* rock-salt BaO: PBEsol ω_TO(Γ) 77.3 cm⁻¹ [measured: zone-centre TO phonon = 155 cm⁻¹ (rocksalt)]
* HoIr2 (Fd-3m): PBE0 cell parameter a 7.492 Å [measured: a = 7.503 Å (diffraction)]
* CdCl2 (R-3m): r²SCANh calculated E_g (direct) 5.11 eV [measured: band gap = 6.4 eV (single crystal, near-normal-incidence reflectance)]
* NaO10Te4Y (P42/nbc): rVV10 cell parameter a 8.989 Å, c lattice constant 13.714 Å [measured: a = 8.934, c = 13.485 Å (298 K, diffraction)]
* sulvanite Cu3NbS4 (P-43m): PBE+D3 V/N 19.8 Å³ per atom [measured: volume = 20.80 Å³/atom (294 K, diffraction)]
* cohenite (CFe3): vdW-DF-cx cell parameter a 4.969 Å, unit-cell parameter b 6.666 Å, c lattice constant 4.408 Å [measured: a = 5.085, b = 6.737, c = 4.514 Å (40 K, diffraction, on the paper's own axes)]
* BiSbTeSe2 (R3m): LDA cell parameter a 4.131 Å, c lattice constant 28.468 Å [measured: a = 4.16, c = 29.41 Å (powder XRD of crushed crystals)]
* Ni2NbAl (Fm-3m): BLYP net magnetic moment μ 0.00 μ_B/atom
* InTe (Fm-3m): BEEF-vdW ω_TO(Γ) 68.9 cm⁻¹
* BaMn2P2 (I4/mmm): PBE+U longitudinal velocity of sound 4.32 km s⁻¹, transverse elastic wave velocity 2.43 km s⁻¹, θ_D 277 K [measured: Debye temperature = 348 K (ThCr2Si2-type tetragonal, single crystal, calorimetric, low-temperature heat capacity)]
* wurtzite CdS (P63mc): r²SCAN0 cell parameter a 4.151 Å, c lattice constant 6.736 Å [measured: a = 4.15, c = 6.73 Å (greenockite (wurtzite))]
* ClHg (I4/mmm): B3LYP maximum Gamma-point phonon wavenumber with the LO-TO correction 294 cm⁻¹
* Bi6Cu3S10I (Pnma): HSE06 calculated E_g (direct) 1.42 eV
* ISbSe (Pnma): r²SCAN-L calculated E_g (direct) 1.59 eV
* 1T-ZrS2 (P-3m1): HSE06 cell parameter a 3.677 Å, c lattice constant 6.598 Å [measured: a = 3.68, c = 5.85 Å (CdI2 type)]
* spinel-type C4K2N4Zn: BLYP ΔE_f -0.26 eV per atom [measured: formation enthalpy = -100 kJ/mol (298 K)]
* B12Ga3IK3S12Sm (P6322): revTPSS ΔE_f -0.83 eV per atom
* B1 OSr: HSE06 cell parameter a 5.155 Å [measured: a = 5.14 Å (rock salt, 298 K)]
* Tb3Fe5O12 (Ia-3d): AM05 (remark: 4f moments left out) net magnetic moment μ 0.25 μ_B/atom [measured: saturation moment per atom = 0.91 μB (garnet)]
* 1T-Se2Zr: r²SCAN V/N 26.9 Å³ per atom
* AgAsSe2 (R-3m): PBE cell parameter a 3.923 Å, c lattice constant 19.669 Å [measured: a = 3.915, c = 20.376 Å (diffraction)]
* IrAs3 (Im-3): RPBE bulk modulus B 122 GPa [measured: bulk modulus = 150 GPa (skutterudite)]
* shcherbinaite (O5V2): vdW-DF2 cell parameter a 3.590 Å, unit-cell parameter b 11.826 Å, c lattice constant 4.547 Å [measured: a = 3.564, b = 11.512, c = 4.368 Å (292 K, diffraction, on the paper's own axes)]
* C15 Laves phase CeIr2: r²SCAN+D4 net magnetic moment μ 0.12 μ_B/atom
* PdSe (P42/mbc): SCAN ΔE_f -0.38 eV per atom
* Cl3CsIn (I4/m): optB88-vdW cell parameter a 16.971 Å, c lattice constant 11.058 Å
* C2NiY (Amm2): r²SCAN0 V/N 12.0 Å³ per atom
* TlCuSe2 (I-42d): revPBE cell parameter a 6.024 Å, c lattice constant 12.148 Å [measured: a = 5.844, c = 11.65 Å (chalcopyrite, L.T., 298 K)]
* P2Pd3S8 (P-3m1): PBE ΔE_f -0.34 eV per atom
* Cs2AgF4 (Cmce): r²SCANh ΔE_f -2.33 eV per atom
* 3C-CSi: r²SCAN shear modulus (isotropic average) 204 GPa, E (polycrystalline average) 471 GPa, ν (polycrystalline) 0.154, elastic constant C12 133 GPa, elastic constant C13 133 GPa, elastic constant C44 263 GPa [measured: shear modulus = 192 GPa (zinc blende (3C, beta), quoted earlier experiment), Young's modulus = 400 GPa (β, ceramic), Poisson's ratio = 0.19 (β), C12 = 142 GPa (β, single crystal, 298 K), C44 = 256 GPa (cubic)]
* Be3Al2Si6O18 (P6/mcc): HSEsol bulk modulus B 191 GPa [measured: bulk modulus = 176.57 GPa (beryl, single crystal, 298 K, adiabatic, sample of density 2.724 g/cm3, Hill average from single-crystal elastic constants, ultrasonic pulse)]